With DFT-r2SCAN, we obtain for rock-salt YSb (Fm-3m) a compression modulus of 64 GPa. In experiments on it, the bulk modulus is 66 GPa (NaCl type). Calculations on LiSrAlF6 (P-31c) with r2SCAN0 yield a compression modulus of 68 GPa. With r2SCANh, we obtain for MgCr2O4 (Cmcm, #63) a compression modulus of 210 GPa. In the lab, it shows a bulk modulus of 185.4 GPa (with its pressure derivative fixed at 4, by x-ray diffraction under pressure). With revPBE+D3, under hydrostatic pressure, we obtain for scheelite-type BaMoO4 (I41/a) a compression modulus of 57 GPa. Experiment gives it a bulk modulus of 56 GPa (scheelite, high-pressure synchrotron powder X-ray diffraction). With rVV10, we obtain for Th3P4-type La3S4 a compression modulus of 77 GPa. In the lab, it shows a bulk modulus of 71.3 GPa (experimental value quoted in Table 1). With vdW-DF2, we obtain for hexagonal WC a compression modulus of 332 GPa. In the lab, it shows a bulk modulus of 397 GPa (powder, synchrotron XRD in a diamond anvil cell). Calculations on ErPdBi (F-43m, #216) with r2SCAN+rVV10 yield a compression modulus of 94 GPa. With HSEsol, we obtain for delafossite CoPdO2 (R-3m) a compression modulus of 256 GPa. Experimentally, CoPdO2 (R-3m) has a bulk modulus of 224 GPa (delafossite, 3rd-order Birch-Murnaghan fit, high-pressure XRD). Calculations on Tl3AsSe3 (R3m, #160) with DFT (LDA) yield a compression modulus of 30 GPa. Calculations on hcp Zn (P63/mmc, #194) with AM05 yield a compression modulus of 82 GPa. Experimentally, it has a bulk modulus of 69.4 GPa. With OFR2, Reuss's bound, as under hydrostatic pressure, we obtain for PbBi2S4 (Pnma, #62) a compression modulus of 42 GPa. When it is measured, the bulk modulus is 51 GPa (galenobismutite, single crystal, third-order Birch-Murnaghan fit to 20.9 GPa, X-ray diffraction under pressure). Calculations on MnP-type NiSi with vdW-DF-cx yield a compression modulus of 178 GPa. In experiments on it, the bulk modulus is 165 GPa (powder, 300 K, synchrotron X-ray diffraction in a diamond anvil cell). Calculations on wurtzite CuH with vdW-DF-cx yield a compression modulus of 119 GPa. When it is measured, the bulk modulus is 72.5 GPa (298 K, DAC XRD compression). With r2SCAN+D4, we obtain for 211 MAX phase Nb2AlC a compression modulus of 188 GPa. In the lab, it shows a bulk modulus of 209 GPa (diamond-anvil cell X-ray diffraction). With vdW-DF2, we obtain for ferroelectric NaNO2 a compression modulus of 30 GPa. As measured, it has a bulk modulus of 21.9 GPa (single crystal, X-ray diffraction in a diamond anvil cell). With vdW-DF3-opt2, we obtain for hcp Ho a compression modulus of 44 GPa. Experiment gives Ho (P63/mmc) a bulk modulus of 42 GPa (hcp, equation of state fit). Calculations on CrAs (Pnma, #62) with DFT-r2SCAN yield a compression modulus of 103 GPa. With PET-MAD, Reuss's bound at 300 K, on a structure that the potential relaxed and DFT didn't, we obtain for wurtzite CdSe (P63mc, #186) a compression modulus of 46 GPa. In experiments on it, the bulk modulus is 53 GPa. Calculations on hashemite (BaCrO4) (on the r2SCAN structure) with RPA yield a compression modulus of 55 GPa. Experiment gives BaCrO4 (Pnma) a bulk modulus of 53 GPa. Calculations on Ca3Fe2Si3O12 garnet with DFT-PBE yield a compression modulus of 135 GPa. Experimentally, Ca3Fe2Si3O12 (Ia-3d) has a bulk modulus of 159 GPa (andradite (garnet), single crystal, single-crystal X-ray diffraction). With DFT-PBE, we obtain for hcp Cd (P63/mmc, #194) a compression modulus of 42 GPa. Measurements on it find a bulk modulus of 46.7 GPa (298 K, isothermal). Calculations on ScAlO3 perovskite (Pnma) with B3LYP yield a compression modulus of 217 GPa. As measured, it has a bulk modulus of 218 GPa (isothermal equation of state from diffraction to 5.2 GPa). Calculations on Lu (P63/mmc, #194) with r2SCAN, Reuss's bound at 300 K yield a compression modulus of 47 GPa. When Lu (P63/mmc) is measured, the bulk modulus is 47.6 GPa (hcp). With r2SCAN0, we obtain for Ba2YCu4O8 (Y124) a compression modulus of 123 GPa. In experiments on it, the bulk modulus is 112 GPa (powder, X-ray diffraction). Calculations on BaFeSi4O10 (P4/ncc) with BLYP yield a compression modulus of 78 GPa. In experiments on it, the bulk modulus is 62 GPa (gillespite I (tetragonal), single crystal, isothermal, static compression). With optB86b-vdW, we obtain for B2 TiCo (Pm-3m, #221) a compression modulus of 171 GPa. Measurements on TiCo (Pm-3m) find a bulk modulus of 154 GPa. With AM05, we obtain for cubic SrF2 (Fm-3m) a compression modulus of 68 GPa. Experimentally, it has a bulk modulus of 74 GPa. With BEEF-vdW, we obtain for cubic RbBH4 (F-43m, #216) a compression modulus of 12 GPa. When RbBH4 (Fm-3m) is measured, the bulk modulus is 14.5 GPa. Calculations on wurtzite CdS (P63mc) with optB88-vdW yield a compression modulus of 56 GPa. In experiments on it, the bulk modulus is 60.7 GPa. With r2SCAN+D3, we obtain for hexagonal close-packed Mg a compression modulus of 42 GPa. In experiments on it, the bulk modulus is 35.6 GPa (hcp, 298 K, annealed). With revTPSS, we obtain for B1 NaBr a compression modulus of 19 GPa. When it is measured, the bulk modulus is 19.6 GPa (single crystal, 298 K, from single-crystal elastic constants). Calculations on α-Mg3Bi2 (P-3m1, #164) with HSE06+D3 yield a compression modulus of 48 GPa. In experiments on it, the bulk modulus is 37 GPa (trigonal CaAl2Si2-type, 300 K, equation of state fit to powder XRD).